Calculated properties

Crystal; Symmetry; Case; Theory; Remark; Formation energy [eV/atom]; expt.
HoPt3; Pm-3m; -; vdW-DF-cx; -; -1.1; -
B2 YIr; Pm-3m; -; HSE06, corrected for spin-orbit coupling; -; -0.9; formation enthalpy = -132 kJ/mol (powder, direct synthesis calorimetry at 1473 K)
fluorite-type YH2; -; -; RPBE; -; -0.6; formation enthalpy = -226 kJ/mol (from hydrogen-saturated metal and H2 gas, van't Hoff plot)
Ti2CS; P63/mmc; -; LAK; -; -1.3; -
MgO; Fm-3m; -; DFT-r2SCAN; -; -3.0; formation enthalpy = -601.7 kJ/mol (298 K, coarse-crystalline)
Tl2Ba2CaCu2O8; I4/mmm; -; BLYP; -; -1.6; -
BiMn2O5; Pbam; -; rev-vdW-DF2; -; -1.7; -
YNiAl; P-62m; structure relaxed at the r²SCAN level; RPA; -; -0.6; -
ZrTe3O8; Ia-3; -; revPBE+D3; -; -1.6; -
A15 Zr3Au; -; -; revPBE+D3; -; -0.4; -
K2Ca(CO3)2; R-3m; -; DFT (LDA); -; -2.3; -
SnNb2O6; C2/c; -; r²SCAN+rVV10, corrected for spin-orbit coupling; -; -2.6; -
Bi4O3(BO3)2; P21/c; -; B3LYP; -; -1.7; -
RbAuI3; C2/m; -; DFT-PBEsol; -; -0.7; -
InCl3; C2/m; -; PET-OMat (a learned potential that was trained on PBE), at its own relaxed structure and not DFT's; -; -1.1; formation enthalpy = -128.4 kcal/mol (298 K)
MnGa4; Im-3m; -; vdW-DF3-opt2; -; -0.2; -
Cs2HgSn3S8; P212121; -; BLYP; it relaxed far from the starting structure; -0.6; -
cubic BaSnO3; Pm-3m; -; revPBE+D3; -; -2.2; -
rock-salt RbF; -; -; HSEsol; -; -2.8; formation enthalpy = -133 kcal/mol (298 K)
bismuthinite (Bi2S3); Pnma; -; RPBE; it relaxed far from the starting structure; -0.3; formation enthalpy = -143.1 kJ/mol, or -0.2966 eV/atom (bismuthinite)
Na2ZnGe2S6; Cc; -; rVV10; -; -0.7; -
MoF5; C2/m; -; r²SCAN+D4; -; -2.7; formation enthalpy = -1385 kJ/mol, or -2.392 eV/atom
C14 ScMn2; -; -; rev-vdW-DF2; -; -0.2; -
spinel HgIn2S4; -; -; vdW-DF2; -; -0.4; -